Simulation summary

ScInN2 [R-3m] (+3% uniaxial strain along [0001]) was studied in GGA-PBE, where its reciprocal of the direction-averaged inverse hole effective mass equals 0.437 m_e, its strain energy equals 10.44 meV atom⁻¹ and its applied uniaxial stress (σ > 0 for tension) equals 9.138 GPa.
Within r²SCAN, ordered W₀.₅Mo₀.₅O₃ [Pc] is found to have a unit-cell edge length a of 7.266 Å, a lattice parameter b of 5.375 Å, a unit cell dimension c of 5.516 Å, a theoretical density of 5.793 g/cm³, an average nearest-neighbor distance of 1.789 Å and a ∠(a, c) of the conventional cell of 90.94 °.
wurtzite cadmium telluride (under biaxial strain of -2% in the (0001) plane) was studied in DFT-LDA, where its mean atomic volume equals 32.7 A^3/atom. Measurements on unstrained CdTe (F-43m) find a volume of 34.01 Å³/atom (diffraction).
Within GGA-PBE, FeCoPtNi [Pmmm] is found to have a mean atomic volume of 12.4 A^3/atom.
Within r2SCAN+D3(BJ), AlBN2 [Pmm2] is found to have a unit-cell edge length a of 2.751 Å, a lattice parameter b of 6.814 Å, a unit cell dimension c of 9.928 Å, a theoretical density of 2.349 g/cm³ and an average nearest-neighbor distance of 1.543 Å.
V₄FeS₈ [F-43m] was studied in GGA-PBEsol, where its enthalpy of formation equals -0.88 eV/atom.
Ba2ScNbO6 [P4/mmm] (+1% uniaxial strain along [110], other dimensions held) was studied in SevenNet-0 (machine-learned potential), where its strain energy equals 1.164 meV atom⁻¹ and its applied uniaxial stress (σ > 0 for tension) equals 2.545 GPa.
Within GGA-PBEsol, Na₂BaSi₄ [Ima2] is found to have a computed direct band gap of 1.124 eV.
SnGe7 [Amm2] was studied in GGA-PBE, where its mean atomic volume equals 25.5 A^3/atom.
CdI2-type germanium diselenide (keeping the SnSe₂ lattice) was studied in DFT-LDA (remark: doubtful), where its near-Fermi-level density of states (DOS, window half-width ≈ 0.2 eV) equals 0.368 states/eV per atom.
Within r²SCAN, CCr₂ [P-3m1] is found to have a lowest Γ-point phonon frequency excluding acoustic modes (imaginary reported as negative) of 261.6 cm^-1.
Sb₅AlAs₆ [P-4m2] (under 6 GPa) was studied in GGA-PBEsol, where its near-Fermi-level density of states (DOS, window half-width ≈ 0.4 eV) equals 0.378 states/eV per atom.
TiNbGa2 [Pmmm] (-1.5% biaxial strain in the (001) plane) was studied in DFT-LDA, where its near-Fermi-level density of states (DOS, window half-width ≈ 0.2 eV) equals 0.474 states/eV per atom, its mean carrier speed at the Fermi energy equals 4.927 10⁵ m/s, its strain energy equals 6.906 meV atom⁻¹ and its average of the two in-plane principal stresses (tension taken as positive) equals -4.585 GPa.
CaIn₂ [P6₃/mmc] was studied in GGA-PBEsol, where its mean atomic volume equals 26.2 A^3/atom.
Nb₃B₄ [Immm] was studied in GGA-PBE, where its mean atomic volume equals 10.5 A^3/atom. When it is measured, the volume is 10.97 Å³/atom (diffraction).
Dy₂V₃Ir [P6₃/mmc] was studied in GGA-PBE (remark: 4f levels left out), where its computed Eg sampled on the k-grid (possibly larger than the full-zone gap, set to 0 when less than 0.1 eV) equals 0.00 eV.
WZ indium phosphide was studied in GGA-PBE, where its computed band-gap energy equals 0.52 eV. In experiments on InP (P63mc), the band gap is 1.42 eV (nanostructure, 300 K, photoluminescence).
Within GGA-PBEsol, a freestanding sheet of vanadium ditelluride (+1% equibiaxial in-plane strain) (remark: doubtful) is found to have a near-Fermi-level density of states (DOS, window half-width ≈ 0.2 eV) of 0.635 states/eV per atom and a largest single-site spin moment (m_max) of 0.701 μB.
magnesium tin nitride [R3m] (under biaxial strain of +1% in the (11-20) plane) was studied in GGA-PBEsol, where its strain along the (11-20) plane normal equals -0.624 %.
mercury indium sulfide [P-42m] was studied in GGA-PBE, where its enthalpy of formation equals -0.45 eV/atom.
Within DFT-LDA, Zr₄Fe₆AlSb [P-3m1] (collinear AFM, moments changing sign from one (0001) plane to the next) is found to have a net magnetic moment μ of 0.00 μ_B/atom.
HfMoSi [Pnma] was studied in GGA-PBE, where its theoretical density equals 10.07 g/cm³, its average nearest-neighbor distance equals 2.589 Å, its unit-cell edge length a equals 6.959 Å, its lattice parameter b equals 3.494 Å, its unit cell dimension c equals 8.202 Å and its ⟨d⟩ from the Mo site to its 4 NNs equals 2.582 Å.
Within GGA-PBEsol, ordered Ge₀.₅Si₂.₅N₄ [I-4] (under 12 GPa) is found to have a mean atomic volume of 9.5 A^3/atom.
Within GGA-PBE, NaIn₅S₈ [F-43m] is found to have an electron band mass of 0.10 m_e.